Calculated properties

When intermetallic Hf$_2$Mn (Fd-3m) is calculated with DFT (PBEsol), the electronic DOS in a window of about ±0.4 eV centered on the Fermi energy is 0.905 states/eV per atom.
We ran DFT (PBE) on the (101) surface of BaCr2As2 (I4/mmm) (11.8 Å film) (remark: not the ground state) and found that its electronic DOS in a window of about ±0.2 eV centered on the Fermi energy is 0.685 states/eV per atom, its spin polarization near E$_F$ is -13.65 % and its maximum spin magnetic moment on a single atom is 3.347 μB.
When the indium gallium selenide InGaSe$_2$ (Cm) is calculated with PBE+D3(BJ) (remark: doubtful), the lattice parameter c is 14.19 angstrom.
We ran DFT (PBEsol) on a (10-11)-oriented B$_6$As surface (R-3m) (9.7 Å thin film) and found that its average distance from each atom to its closest neighbor is 1.768 angstrom, its distance between the top and bottom atomic planes of the slab is 9.224 angstrom and its minimum nearest-neighbour distance is 1.660 angstrom.
When a neutral missing phosphorus atom (site 3 of 3) in In$_2$PAs (Pmm2) (periodic cell with 24 atoms) is calculated with DFT (PBE) (remark: doubtful), the net spin magnetic moment per cell is 0.406 μB and the maximum spin magnetic moment on a single atom is 0.040 μB.
We ran HSEsol on a sheet of BiSbSeTe$_2$ and found that its theoretical largest energy gap near the Fermi level is 1.010 eV and its theoretical occupied-unoccupied gap is 1.010 eV.
When Zr3TiRe8 (P3m1) is calculated with AM05, the electronic DOS in a window of about ±0.4 eV centered on the Fermi energy is 0.997 states/eV per atom.
We ran MACE-MPA-0 (machine-learned potential) on a neutral B vacancy in InGaBP3 (P3m1) (24-atom cell, from the pure elements) and found that its formation energy E$_f$ is -0.1 eV.
When the (10-10) surface of platinum nickel telluride PtNiTe$_2$ (P-3m1) (14.5 Å thin film) is calculated with DFT (PBE), the vacuum work function is 4.7 eV.
We ran DFT-LDA on hexagonal close-packed Pb and found that its cell volume per atom is 29 Å³/atom. In the lab, it shows a volume of 29.31 Å³/atom (diffraction).
When intermetallic Ba$_2$InBi (Amm2) is calculated with revPBE (remark: doubtful: it includes the strain energy of another functional's geometry), the ΔH$_f$ is -0.7 eV atom⁻¹.
When the (11-20) surface of SnSi2Ge3 (P3m1) (6.1 Å film, hydrogen-capped) is calculated with DFT (PBEsol), the EA is 3.3 eV.